AlPtCu4 (F-43m) | r2SCAN meta-GGA | mass per unit volume: 10.46 g/cm³ | mean nearest-neighbour distance: 2.508 Å | a: 6.711 Å | average nearest-neighbor distance at the 16-coordinate Al site: 2.813 Å
SrMgGe (Pnma) | r2SCAN meta-GGA | mass per unit volume: 3.974 g/cm³ | mean nearest-neighbour distance: 2.951 Å | a: 7.837 Å | length of lattice vector b: 4.612 Å | cell length c: 8.534 Å | average nearest-neighbor distance at the 9-coordinate Ge site: 3.112 Å; vs experimental value: a = 7.8, b = 4.56, c = 8.55 Å (on the paper's own axes)
Au3AsSe4 (P-43m) | r2SCAN meta-GGA | mass per unit volume: 7.941 g/cm³ | mean nearest-neighbour distance: 2.533 Å | a: 5.899 Å | average nearest-neighbor distance at the 4-coordinate Au site: 2.569 Å
Ag2CdZrS4 (I-42m) | r2SCAN meta-GGA | mass per unit volume: 4.616 g/cm³ | mean nearest-neighbour distance: 2.474 Å | a: 5.824 Å | cell length c: 11.62 Å | average nearest-neighbor distance at the 4-coordinate Zr site: 2.428 Å
Cs3TeH (Pm-3m) | HSE06 hybrid DFT | mass per unit volume: 4.205 g/cm³ | mean nearest-neighbour distance: 3.209 Å | a: 5.927 Å | average nearest-neighbor distance at the 2-coordinate Cs site: 2.964 Å
TlKHgTe (F-43m) | HSE06 hybrid DFT | mass per unit volume: 6.835 g/cm³ | mean nearest-neighbour distance: 3.560 Å | a: 8.221 Å | average nearest-neighbor distance at the 8-coordinate Tl site: 3.560 Å
Ta4WMoAg2 (Amm2) | r2SCAN meta-GGA | mass per unit volume: 14.72 g/cm³ | mean nearest-neighbour distance: 2.788 Å | a: 3.296 Å | length of lattice vector b: 6.489 Å | cell length c: 12.86 Å | average nearest-neighbor distance at the 8-coordinate Ag site: 2.867 Å
NiZn2Si (I-4m2) | DFT (PBEsol) | mass per unit volume: 7.250 g/cm³ | mean nearest-neighbour distance: 2.601 Å | a: 3.678 Å | cell length c: 7.365 Å | average nearest-neighbor distance at the 12-coordinate Zn site: 2.602 Å
Pd (palladium) (Fm-3m), uniaxial strain ∥ [110]: +1.2% | r2SCAN meta-GGA | mass per unit volume: 11.81 g/cm³ | mean nearest-neighbour distance: 2.759 Å | min. Pd–1NN distance: 2.759 Å | maximum first-shell Pd–neighbour separation r_max: 2.797 Å | average lateral strain: -0.469 %; vs experimental value: unstrained Pd (Fm-3m): density 12.02 g/cm³ (at STP)
Rb3YCl6 (R-3) | HSE06 hybrid DFT | mass per unit volume: 2.550 g/cm³ | mean nearest-neighbour distance: 2.839 Å | a: 8.132 Å | cell length c: 19.03 Å | average nearest-neighbor distance at the 6-coordinate Y site: 2.645 Å
Sr2ScNbO6 (Fm-3m) | r2SCAN meta-GGA | mass per unit volume: 5.125 g/cm³ | mean nearest-neighbour distance: 2.163 Å | a: 8.094 Å | average nearest-neighbor distance at the 6-coordinate Sc site: 2.070 Å
Ti6RuTe2 (P-62m) | r2SCAN meta-GGA | mass per unit volume: 6.667 g/cm³ | mean nearest-neighbour distance: 2.680 Å | a: 7.346 Å | cell length c: 3.429 Å | average nearest-neighbor distance at the 6-coordinate Ru site: 2.506 Å
ZnTe (zinc telluride) (I4/m) | DFT (PBEsol) | mass per unit volume: 4.809 g/cm³ | mean nearest-neighbour distance: 2.593 Å | a: 11.16 Å | cell length c: 4.278 Å | average distance between Te and its 4 nearest neighbours: 2.646 Å; vs experimental value: ZnTe (zincblende, F-43m): density 5.636 g/cm³
CaZn2O3 (Immm) | HSE06 hybrid DFT | mass per unit volume: 5.199 g/cm³ | mean nearest-neighbour distance: 2.070 Å | a: 3.174 Å | length of lattice vector b: 4.260 Å | cell length c: 10.34 Å | average nearest-neighbor distance at the 8-coordinate Ca site: 2.579 Å
Sr3Bi2Se4Te2 (R-3m) | r2SCAN+D3(BJ) | mass per unit volume: 5.968 g/cm³ | mean nearest-neighbour distance: 3.080 Å | a: 4.367 Å | cell length c: 63.27 Å | average nearest-neighbor distance at the 6-coordinate Se site: 3.111 Å
Ga4SSe3Te2 (R3m) | r2SCAN+D3(BJ) | mass per unit volume: 5.809 g/cm³ | mean nearest-neighbour distance: 2.576 Å | a: 3.737 Å | cell length c: 56.95 Å | average distance from the Ga site to its first coordination shell: 2.597 Å
Fr4ZnAs2 (R-3m) | HSE06 hybrid DFT | mass per unit volume: 5.394 g/cm³ | mean nearest-neighbour distance: 3.148 Å | a: 6.414 Å | cell length c: 28.71 Å | average As nearest-neighbor distance: 2.317 Å
NbMo2Si6 (C222) | r2SCAN meta-GGA | mass per unit volume: 6.107 g/cm³ | mean nearest-neighbour distance: 2.544 Å | a: 4.683 Å | length of lattice vector b: 8.054 Å | cell length c: 6.536 Å | average nearest-neighbor distance at the 10-coordinate Mo site: 2.642 Å
Au2AgCoIn2 (C2) | DFT (PBEsol) (remark: not the ground state) | mass per unit volume: 12.31 g/cm³ | mean nearest-neighbour distance: 2.656 Å | length of lattice vector b: 5.245 Å | cell length c: 5.436 Å | lattice parameter β (conventional cell): 124.6 deg | average nearest-neighbor distance at the 12-coordinate Co site: 2.915 Å
K2ZrTaO6 (Fm-3m) | r2SCAN meta-GGA | mass per unit volume: 5.429 g/cm³ | mean nearest-neighbour distance: 2.179 Å | a: 8.174 Å | average nearest-neighbor distance at the 6-coordinate Zr site: 2.099 Å
Sr2CuAgP2 (P-6m2) | r2SCAN meta-GGA | mass per unit volume: 5.111 g/cm³ | mean nearest-neighbour distance: 2.718 Å | a: 4.272 Å | cell length c: 8.398 Å | average nearest-neighbor distance at the 3-coordinate Cu site: 2.467 Å
Rh8CuAu (P4/m) | r2SCAN meta-GGA | mass per unit volume: 12.95 g/cm³ | mean nearest-neighbour distance: 2.640 Å | a: 6.037 Å | cell length c: 3.814 Å | average distance between Cu and its 12 nearest neighbours: 2.668 Å | average distance between Au and its 12 nearest neighbours: 2.741 Å
FrAgO2 (Cmcm) | r2SCAN meta-GGA | mass per unit volume: 5.923 g/cm³ | mean nearest-neighbour distance: 2.255 Å | a: 5.331 Å | length of lattice vector b: 12.78 Å | cell length c: 5.973 Å | average distance between Ag and its 4 nearest neighbours: 2.003 Å
BaCdW2O8 (I-4m2) | HSE06 hybrid DFT | mass per unit volume: 6.057 g/cm³ | mean nearest-neighbour distance: 1.896 Å | a: 7.657 Å | cell length c: 6.970 Å | average nearest-neighbor distance at the 8-coordinate Cd site: 2.613 Å